DFT results

tetragonal TaW2 (space group I4/mmm), Cu in dilute solid solution; PBEsol; heat of solution of Cu: 1.73 eV; heat of solution of Cu at saturation: 1.73 eV; change of volume by one atom of Cu: -1.9 Å³; excess of the heat at saturation over that from the element: 0.00 eV
rhombohedral dysprosium(III) oxide (space group R-3m), no spin; r2SCAN (remark: 4f levels left out); calculated band gap: 3.8 eV [experimental value: Dy2O3 (Ia-3): band gap = 4.9 eV (optical edge)]
rhombohedral Cu7GaAl6O14 (space group R-3); r2SCAN; formation energy: -2.2 eV per atom
orthorhombic Cs2TlBiS3 (space group Pnma); r²SCAN+rVV10; net magnetic moment: 0.0 μB per atom
Mg2TiVRh4 (space group Fd-3m); PBEsol; mean surface energy of the equilibrium shape: 1.95 J/m²; flatness of the equilibrium shape: 1; elongation of the equilibrium shape: 1; formation energy of a 5 nm particle: -0.341 eV per atom
Na2InGaTe4 (space group I-42m), (100) surface; r²SCAN+rVV10; surface energy: 0.3 J/m²
monoclinic MgZnSnIrSbO8 (space group P2_1); r2SCAN; density: 6.99 g/cm³; energy above competing phases: 91 meV/atom; cohesive energy: 4.65 eV/atom
tetragonal RbIn4As3Te2(001) (space group P-4m2); r2SCAN; surface energy: 0.3 J/m²